Calculated properties

Ag3GeF7 (R3m), -1.5% uniaxial strain along [11-20] / evGW@r²SCAN / calculated lowest direct bandgap: 4.402 eV
ordered Cd$_{0.25}$Mg$_{0.75}$S$_{0.625}$Te$_{0.375}$ (P3m1, #156), +0.5% biaxial strain in the (0001) plane / r2SCAN meta-GGA / V/N: 27.2 A^3/atom
PdO$_2$F$_5$ (P1, #1) / rev-vdW-DF2 / V/N: 12.6 A^3/atom
Cu$_4$InSn$_2$Sb (Pmm2, #25) / AM05 / DOS within ~0.2 eV of E$_F$: 0.341 states/eV per atom
RuAl4Ni5 (P3m1) / PBEsol+DMFT / largest long-lived d-shell local moment in the paramagnetic state: 0.366 Bohr magnetons / maximum instantaneous local moment of a d shell: 1.536 Bohr magnetons / quasiparticle mass enhancement factor m*/m$_b$: 1.910
FeInO$_4$ (I4$_1$md, #109), on the lattice of FeAlO4 / HSE12s / calculated bandgap: 1.32 eV
U2RuGa8 (P4/mmm) / r2SCAN meta-GGA (remark: not the ground state) / DOS within ~0.4 eV of E$_F$: 0.530 states/eV per atom / degree of spin polarisation around E$_F$: 19.53 %
P$_4$Ta$_2$O$_{11}$ (P$\bar{1}$, #2) / HSE06 hybrid DFT / calculated lowest direct bandgap: 3.361 eV
FeCo2Pt (P4/mmm) / DFT (PBEsol) / D$_{calc}$: 12.85 g/cm3 / average nearest-neighbor distance: 2.562 Å / lattice parameter a: 3.631 Å / unit cell dimension c: 3.616 Å / average distance from the Pt site to its 12 nearest neighbors: 2.564 Å
LiPtSn (F$\bar{4}$3m, #216) / r2SCAN meta-GGA / DOS within ~0.2 eV of E$_F$: 0.440 states/eV per atom / ⟨v$_F$⟩: 8.879 10⁵ m/s / isotropic shear modulus μ (Hill approximation): 16.49 GPa / Hill Young's modulus E$_H$: 46.59 GPa / elastic tensor component C$_{11}$: 109.8 GPa / elastic tensor component C$_{12}$: 77.92 GPa
CaHgSn (P6$_3$/mmc, #194) / HSE06 hybrid DFT (remark: doubtful: it relaxed to a cell whose proportions differ from the given one's by over 8%) / DOS within ~0.2 eV of E$_F$: 0.165 states/eV per atom
MgIr$_2$O$_6$ (P$\bar{4}$2$_1$m, #113) / DFT (PBEsol) / DOS within ~0.4 eV of E$_F$: 0.588 states/eV per atom / energy relative to the ordered P42/mnm structure: 74.06 meV/atom
Ag$_5$Al$_2$ (I4/mmm, #139) / DFT (PBEsol) / enthalpy of formation: -0.09 eV/atom
ordered GaTe$_{0.25}$Se$_{0.5}$S$_{0.25}$ (P3m1, #156) / rev-vdW-DF2 (remark: doubtful: the gap is so narrow that the bands may be inverted) / harmonic average of the effective mass of holes over crystal directions: 0.251 m_0
orthorhombic InVO$_4$, at 10 GPa / HSE06 hybrid DFT (remark: doubtful: two programs disagree under PBEsol) / lattice parameter a: 5.700 Å / cell length b: 7.970 Å; vs expt.: InVO4 (Cmcm): a = 5.758, b = 8.53, c = 6.587 Å (powder X-ray diffraction, on the paper's own axes)
Hf3TiN2 (Amm2), +1% biaxial strain in the (001) plane / HSE06 hybrid DFT / DOS within ~0.2 eV of E$_F$: 0.315 states/eV per atom